Calculated properties

| formula | space group | case | functional | remark | calculated smallest direct gap [eV] | lab value |
|---|---|---|---|---|---|---|
| SnSi3 | P-4m2, No. 115 | - | HSE06 | - | 1.036 | - |
| Si | - | - | GW (G0W0@LDA) | - | 3.186 | smallest direct gap = 3.5 eV (298 K, at zone centre) |
| Zn4SnSiO8 | I-4, No. 82 | constrained to the Zn4GeSiO8 lattice | r2SCAN | - | 2.533 | - |
| Y2CdZrO6 | P21/c, No. 14 | - | HSE06@PBE | - | 3.434 | - |
| SnSSe | - | isolated sheet | HSE06 | - | 2.200 | - |
| Y2CH2 | I-4m2, No. 119 | - | mBJ | - | 2.051 | - |
| LaTaO4 | P-4m2, No. 115 | - | r2SCAN | - | 3.114 | - |
| SnSi3O8 | C2 | at 9 GPa | PBE0@PBE | - | 5.915 | - |
| GeBiSb3Te7 | P3m1, No. 156 | - | HSE06@PBE | doubtful: the step to a band edge, which was taken from another method's bands, may not hold here | 0.327 | - |
| MgZn3O4 | P3m1, No. 156 | - | HSE06@PBE | - | 2.993 | MgZn3O4 (alloy, P63mc): band gap = 3.83 eV (film, optical absorption) |
| W3MoS7Te | - | isolated sheet, biaxial in-plane strain ε = -1.2% | r2SCAN | - | 1.855 | - |
| Ga4Al3P7 | R3m, No. 160 | - | LDA | - | 1.737 | - |